First-principles data

Within vdW-DF3-opt2, Cd$_{3}$Zn$_{2}$STe$_{4}$ (Cm, monoclinic) is found to have a theoretical bandgap energy of 0.55 eV. β-As2Te3 (R-3m) (-1.6% biaxial strain in the (0001) plane) was studied in r2SCAN+D3(BJ), where its E$_{strained}$ − E$_{unstrained}$ equals 4.447 meV/atom and its mean in-plane stress (negative in compression) equals -1.627 GPa. Within r2SCAN, NaLaHfO$_{4}$ (P4/nmm, tetragonal) is found to have a frequency of the lowest Γ-point optical mode (negative values denote imaginary frequencies) of -69.55 cm⁻¹. Within PBEsol, Ti$_{3}$VC$_{2}$N$_{2}$ (Cmmm, orthorhombic) is found to have a frequency of the lowest Γ-point optical mode (negative values denote imaginary frequencies) of 168.6 cm⁻¹, a total EPC strength λ of 0.593 and a conduction-electron mean free path at 300 K of 4.186 nm. CuNi$_{2}$InSb (P3m1, trigonal) was studied in PBEsol, where its density of electronic states g(E) within roughly 0.2 eV on either side of the Fermi level equals 0.361 states/eV per atom, its Hill shear modulus equals 52.64 GPa, its Hill Young's modulus E$_{H}$ equals 139.2 GPa, its elastic modulus C$_{11}$ equals 213.6 GPa, its elastic modulus C$_{12}$ equals 125.2 GPa and its elastic modulus C$_{13}$ equals 72.49 GPa. Experiment gives unstrained CuSbS2 (Pnma) a thermal conductivity of 1.5 W/(m K) (300 K). Within PET-MAD-S 1.6 (machine-learned potential), chalcostibite copper antimony disulfide (-1.5% biaxial strain in the (001) plane) is found to have a κ$_{l}$,avg (300 K) of 2.599 W/mK and an orientation-averaged phonon thermal conductivity at 300 K for isotopically pure material of 2.607 W/mK. Within HSE06, TiPd$_{2}$ (I4/mmm, tetragonal) (+1% uniaxial strain along [100]) is found to have a density of electronic states g(E) within roughly 0.2 eV on either side of the Fermi level of 0.410 states/eV per atom, a Fermi-surface average of v$_{F}$ of 4.267 10⁵ m/s and a longitudinal stress in uniaxial tension (+) or compression (−) of -2.380 GPa. Within HLE16, KIrO$_{2}$ (P6$_{3}$/mmc, hexagonal) is found to have a mean electronic dielectric constant ε$_{∞}$ of 5.905 and a long-wavelength index of refraction (isotropic average) of 2.430. TaWMo$_{2}$N$_{4}$ (P-3m1, trigonal) was studied in PBEsol, where its frequency of the lowest Γ-point optical mode (negative values denote imaginary frequencies) equals 87.54 cm⁻¹, its phonon contribution to the basal-plane electrical resistivity at 300 K equals 11.01 μΩ·cm, its phonon-limited electrical resistivity ρ$_{c}$ at 300 K equals 48.90 μΩ·cm, its total EPC strength λ equals 0.628 and its conduction-electron mean free path at 300 K equals 6.011 nm. Within PBEsol, LiCdAs (P6$_{3}$mc, hexagonal) is found to have a frequency of the lowest Γ-point optical mode (negative values denote imaginary frequencies) of 52.88 cm⁻¹. Sr2CoZnO2Se2 (P3m1) (-1.5% uniaxial strain along [11-20], other dimensions held) was studied in PBEsol (remark: not the ground state), where its E$_{strained}$ − E$_{unstrained}$ equals 1.448 meV/atom and its longitudinal stress in uniaxial tension (+) or compression (−) equals -1.685 GPa. Ag$_{2}$HgGeS$_{2}$Te$_{2}$ (C2, monoclinic) (-4.5% uniaxial strain along [010]) was studied in r2SCANh, where its theoretical smallest direct gap equals 0.729 eV. Within r2SCAN, Rb2Ca2SbBi (P4mm) (-1.5% uniaxial strain along [100]) is found to have an average volume per atom of 41.7 A^3/atom. Within r2SCAN, Sc$_{3}$Zr$_{2}$TiCo$_{6}$ (Cmmm, orthorhombic) (+1.2% biaxial strain in the (001) plane) (remark: doubtful) is found to have a longest Ti–X distance (X = first-shell neighbor) of 2.690 Å. Within MACE-MPA-0 (machine-learned potential), ZnCdO$_{4}$ (P2$_{1}$/c, monoclinic) is found to have a Hill shear modulus of 40.21 GPa, a Hill Young's modulus E$_{H}$ of 109.0 GPa, a highest zone-center phonon frequency of the computed cell of 750.2 cm⁻¹, an enthalpy of mixing ΔH$_{mix}$ from the Pa-3 end members ZnO$_{2}$ and CdO$_{2}$ of 20.25 meV/atom, a Poisson's ratio from the Hill-averaged bulk and shear moduli of 0.356 and a v$_{L}$ (polycrystal) of 5.567 km s⁻¹. HfSeH$_{2}$ (R-3m, rhombohedral) (-3% biaxial strain in the (0001) plane) was studied in vdW-DF3-opt1 (remark: without LO-TO splitting), where its maximum zone-center phonon frequency (no LO-TO splitting) equals 1520 cm⁻¹. As measured, unstrained ZnTa2O6 (Pbcn) has a static permittivity of 38 (ceramic, 298 K). trirutile zinc tantalate (+1.5% uniaxial strain along [001]) was studied in PBEsol, where its low-frequency dielectric constant equals 42.7. Within PBEsol, PtAg (R-3m, rhombohedral) (on the lattice of PtPd) (remark: without LO-TO splitting) is found to have a maximum zone-center phonon frequency (no LO-TO splitting) of 236 cm⁻¹. Within r2SCAN, TiMoN$_{2}$ (Pmmn, orthorhombic) is found to have an electron-phonon resistivity at 300 K of 26.5 μΩ·cm. Na$_{2}$InI$_{3}$ (Immm, orthorhombic) was studied in WC, where its orientationally averaged effective hole mass (harmonic average) equals 0.466 m0. Within HSE06, Mg$_{2}$Cd$_{2}$HgSeTe$_{4}$ (Cm, monoclinic) (-3% biaxial strain in the (010) plane) is found to have a theoretical bandgap energy of 1.51 eV. L12 AuPd$_{3}$ was studied in MS-PBEl, where its density of electronic states g(E) within roughly 0.2 eV on either side of the Fermi level equals 1.268 states/eV per atom and its Fermi-surface average of v$_{F}$ equals 2.979 10⁵ m/s. Within SevenNet-0 (machine-learned potential), cubic lithium antimonide (+2.4% shear strain between [110] and [001]) is found to have an E$_{strained}$ − E$_{unstrained}$ of 0.900 meV/atom and a shearing stress (τ) of 0.685 GPa. Within PBEsol+SOC, KIrS$_{2}$ (R3m, rhombohedral) (+3% uniaxial strain along [0001], other dimensions held) (remark: without LO-TO splitting) is found to have a maximum zone-center phonon frequency (no LO-TO splitting) of 335 cm⁻¹. MoRu$_{2}$ (P6$_{3}$/mmc, hexagonal) was studied in HSE06 (remark: doubtful: it includes the strain energy of another functional's geometry), where its ΔE$_{f}$ equals 0.08 eV atom⁻¹. Within r2SCAN+D3(BJ)-ATM, niobium gallium carbide MAX phase (P6$_{3}$/mmc, hexagonal) (+1.2% biaxial strain in the (11-20) plane) is found to have a density of electronic states g(E) within roughly 0.2 eV on either side of the Fermi level of 0.419 states/eV per atom, an E$_{strained}$ − E$_{unstrained}$ of 4.515 meV/atom and a mean in-plane stress (negative in compression) of 4.246 GPa. YCu$_{3}$P$_{2}$ (P-3m1, trigonal) was studied in revTPSS, where its density of electronic states g(E) within roughly 0.2 eV on either side of the Fermi level equals 0.086 states/eV per atom. In3Ga2N5 (Imm2) was studied in PBEsol, where its Hill shear modulus equals 68.98 GPa, its Hill Young's modulus E$_{H}$ equals 179.9 GPa, its Poisson's ratio from the Hill-averaged bulk and shear moduli equals 0.304, its empirically estimated Vickers hardness equals 10.42 GPa, its v$_{L}$ (polycrystal) equals 6.047 km s⁻¹ and its S-wave velocity of the polycrystalline material equals 3.207 km s⁻¹. Within EV93, Ti$_{2}$Pt$_{2}$GeSn (R3m, rhombohedral) is found to have a CBM effective mass of 0.60 m0. Within PBEsol, Ta$_{5}$Pt$_{2}$ (I4/mmm, tetragonal) is found to have a ΔE$_{f}$ of -0.36 eV atom⁻¹. Within r2SCAN+SOC, Sc3Ag2Zn3 (P-62m) is found to have a theoretical bandgap energy of 0.00 eV. Within PBEsol, EuSb₂O₄I (P4/mmm) is found to have a density of electronic states g(E) within roughly 0.2 eV on either side of the Fermi level of 0.781 states/eV per atom, a near-E$_{F}$ spin polarization of 90.39 %, a Hill shear modulus of 41.54 GPa, a Hill Young's modulus E$_{H}$ of 104.6 GPa, an elastic modulus C$_{11}$ of 162.9 GPa and an elastic modulus C$_{12}$ of 88.01 GPa.